Simulation summary

crystal & space group & theory & mean atomic volume [Å^3/atom] & measured \\
\hline
HoPd2Sn & Fm-3m & r2SCAN & 19 & volume 18.84 Å³/atom (diffraction) \\
YFe3Si2 & P6/mmm & r2SCAN & 14 & - \\
Cs$_2$CePr$_2$Se$_6$ & No. 12 & r2SCAN+rVV10 & 37 & - \\
LiInVCl$_6$ & No. 163 & r2SCAN+U & 23 & - \\